DFT results

With RPBE, we obtain for the (112) surface of CoPd$_7$ [I4/mmm, tetragonal] a surface energy γ of 1.28 J/m2. Calculations on Ba$_2$Ge$_3$O$_{10}$Si [Pc, monoclinic] with HSE06 yield a theoretical smallest direct gap of 5.35 eV, a crystal density of 4.32 g/cm³ and a decomposition energy ΔE$_d$ (compound minus competing phases) of 28 meV/atom. With r²SCAN, we obtain for wollastonite (CaO$_3$Si) [P$\bar{1}$, triclinic] a crystal density of 2.91 g/cm³, a decomposition energy ΔE$_d$ (compound minus competing phases) of -28 meV/atom and an E$_{coh}$ of 6.31 eV atom⁻¹. Measurements on it find a density of 2.84 g/cm³ (wollastonite, triclinic). With r²SCAN, we obtain for NW [P6$_3$/mmc, hexagonal] a theoretical electronic band gap of 0.00 eV. Calculations on Na2SrGeS4 [Fmm2] with r²SCAN yield a theoretical electronic band gap of 2.83 eV. Experimentally, Na2SrGeS4 (R3c) has a band gap of 3.8 eV (powder, optical absorption edge). Calculations on Br$_2$NbS$_2$ [C2/m, monoclinic] with r²SCAN yield a modulus of rigidity of 11 GPa and an elastic modulus of 26 GPa. With HSE06, we obtain for CFInN$_2$ [Cmmm, orthorhombic] a theoretical smallest direct gap of 2.47 eV and a theoretical band gap with SOC of 2.23 eV. With r²SCAN, we obtain for O$_4$V$_2$Zr [P3$_1$21, trigonal] a total magnetic moment per atom of 0.00 μB per atom.